[DFT (PBE)] C2HfSi (No. 156), biaxial ε_∥ = +3%, (0001) plane: mean biaxial stress (tension positive) = 8.837 GPa
[DFT-LDA] gallium aluminum oxide GaAlO3 (No. 167): calculated minimum vertical band gap = 2.953 eV; vs measured: GaAlO3 (alloy, R-3c): band gap = 6.45 eV (film, XPS energy-loss onset)
[DFT (PBEsol)] Al3As2P (No. 156) (remark: without LO-TO splitting): maximum zone-center phonon frequency (no LO-TO splitting) = 447 1/cm
[rev-vdW-DF2] Hf2Se4Te2Ti (No. 156), under biaxial strain of +2.4% in the (0001) plane, other dimensions fixed (remark: doubtful): DOS within ~0.2 eV of E_F = 0.169 states/eV per atom
[DFT (PBE)] RbNbF3 (Pm-3m), at 16 GPa: DOS within ~0.2 eV of E_F = 0.967 states/eV per atom
[PET-OMAD-S (machine-learned potential)] Sc3C2I (P-3m1): lowest zone-center optical phonon frequency (negative if imaginary) = 81.30 1/cm
[DFT (PBE)] O8Si2TaY (No. 119), +2% axial strain in the [100] direction: energy relative to the unstrained structure = 4.214 meV atom⁻¹, uniaxial stress (tension positive) = 6.099 GPa
[DFT-LDA] Ag-Au-Ni-Sn compound AgAuNi4Sn4 (No. 6): shortest bond length from Ni to its first coordination sphere = 2.462 Å, longest center-to-vertex distance in the Ni coordination polyhedron = 2.779 Å
[DFT (PBEsol)] vanadium molybdenum sulfide VMoS5 (No. 107): DOS within ~0.2 eV of E_F = 0.661 states/eV per atom
[DFT (PBE)] CNZr2 (No. 123), with the lattice vectors of Nb2CN (remark: doubtful): average band velocity magnitude at E_F = 8.439 10⁵ m/s
[SevenNet-l3i5 (machine-learned potential)] tungsten molybdenum chromium nitride W3MoCrN5 (No. 156): mean atomic volume = 10.1 Å³/atom
[DFT (PBE)] GeO2 (No. 20): density ρ = 3.411 g/cc, mean distance to the closest neighbouring atom = 1.753 Å, lattice parameter a = 5.105 Å, unit-cell parameter b = 9.147 Å, c lattice constant = 8.726 Å, mean distance d_avg of the 4 nearest atoms from the Ge site = 1.760 Å; vs measured: GeO2 (phase not stated): density = 4.25 g/cm³
[DFT (PBEsol)] indium niobium carbide InNbC2 (No. 186) (remark: without LO-TO splitting): maximum zone-center phonon frequency (no LO-TO splitting) = 811 1/cm
[DFT (PBEsol)] Ca2S3SeZn2 (No. 156): calculated E_g = 1.48 eV
[AM05] Lu-V-Cd compound LuVCd (No. 107) (remark: not the ground state): DOS within ~0.2 eV of E_F = 1.044 states/eV per atom, average band velocity magnitude at E_F = 2.022 10⁵ m/s, spin polarisation near the Fermi level = 21.12 %, largest atomic spin magnetic moment = 2.383 μB
[DFT (PBEsol)] bismuth sulfide BiS2 (No. 12), -1.6% axial strain in the [100] direction: calculated E_g = 0.79 eV; vs measured: BiS2 (monoclinic high-pressure phase, C2/m): band gap = 1.1 eV (powder, UV-Vis-NIR spectroscopy)
[MACE-MPA-0 (machine-learned potential)] titanium vanadium oxide TiVO4 (No. 65), under biaxial strain of +1.6% in the (100) plane, other dimensions fixed: energy relative to the unstrained structure = 8.737 meV atom⁻¹, mean biaxial stress (tension positive) = 7.992 GPa
[r2SCAN meta-GGA] magnesium telluride MgTe3 (No. 113): mean atomic volume = 36.1 Å³/atom
[r2SCAN meta-GGA] rock-salt VC (Fm-3m), -1% biaxial strain in the (001) plane: density ρ = 5.949 g/cc, mean distance to the closest neighbouring atom = 2.053 Å, shortest bond length from C to its first coordination sphere = 2.053 Å, longest center-to-vertex distance in the C coordination polyhedron = 2.083 Å, lattice strain perpendicular to the (001) planes = 0.452 %; vs measured: unstrained VC (cubic, Fm-3m): density = 5.71 g/cm³ (theoretical (fully dense))
[rSCAN] LuNbO4 (P-4m2): harmonic mean of the directional hole effective masses = 1.476 m_0
[DFT-LDA] AlBNAs (P-6m2): mean atomic volume = 15.0 Å³/atom
[DFT (PBEsol)] scandium indium nitride Sc3In2N5 (No. 166), +1% axial strain in the [0001] direction: average transverse strain = -0.193 %
[WC] Ge2Se3Sn (No. 71): formation enthalpy = -0.34 eV per atom
[DFT (PBEsol)] La2AlInGeSi (Imm2), +1.5% uniaxial strain along [100]: lattice parameter a = 4.371 Å, unit-cell parameter b = 4.375 Å, c lattice constant = 14.98 Å, density ρ = 6.031 g/cc, mean distance to the closest neighbouring atom = 2.718 Å, shortest bond length from Al to its first coordination sphere = 2.439 Å